DFT results

[LDA] Nb (Im-3m), at 12 GPa: V/N = 16.1 Å³ per atom; vs measured: Nb (Im-3m) at ambient pressure: volume = 17.98 Å³/atom (diffraction)
[PBE] Pb5C3Ge2 (Imm2, no. 44): V/N = 24.2 Å³ per atom